First-principles data

With DFT (PBEsol), we obtain for a neutral In vacancy in Ag2In2GeO6 in C2/m (33 atoms per supercell) (remark: doubtful: the moment doesn't fit the electron count, so bands are partly filled on this k-mesh) a total spin moment per cell of 0.779 μB and a highest spin moment of any atom of 0.125 μB.
With r²SCAN+rVV10, we obtain for the (001) surface of CaNi4Ge6 in I-42m (13.1 Å film) a DOS near EF (about ±0.2 eV) of 0.393 states/eV per atom.
Calculations on the (100) surface of RuIn3 in P42/mnm (17.5 Å film) with HSE06 hybrid DFT (remark: doubtful: it includes the strain energy of another functional's geometry) yield a surface energy σ of 1.63 J/m².
Calculations on InGaBSb3(100) in Imm2 (8.3 Å thin film) with r²SCAN+SOC (remark: doubtful: it includes the strain energy of another functional's geometry) yield a surface energy σ of 0.47 J/m².
With HSE06 hybrid DFT, we obtain for a Ga atom occupying a Co lattice site in V6MnCo in P4/mmm (substitution level 1/4) a DOS near EF (about ±0.4 eV) of 0.716 states/eV per atom.
With r²SCAN+SOC, we obtain for Bi substituting for Sn (site 1 of 2) in Pd12AgSn3 in P4/mmm (1 in 6) a DOS near EF (about ±0.4 eV) of 0.623 states/eV per atom.
Calculations on a Sb atom occupying a Te lattice site in SrAgTeF in P4/nmm (substitution level 1/8) with MACE-MPA-0 (machine-learned potential) yield a substitution energy E_sub of 1.12 eV.
Calculations on delafossite ScCuO2 in R-3m with B1WC yield a calculated widest band gap in the vicinity of the Fermi level of 3.611 eV and a calculated occupied-unoccupied gap of 3.611 eV. Experiment gives it an optical gap of 3.88 eV (3-layer polytype, powder, UV-vis absorption spectra).